First-principles data

TiO2 in P42/nmc, cell parameters taken from HfO2
functional: GW (G₀W₀@PBE)
calculated smallest direct gap: 3.189 eV
lab value: unstrained TiO2 (anatase, I41/amd): smallest direct gap = 3.98 eV (experiment quoted from earlier work)

HfZrS4 in P-4m2
functional: HSE06 hybrid DFT
calculated band gap: 1.59 eV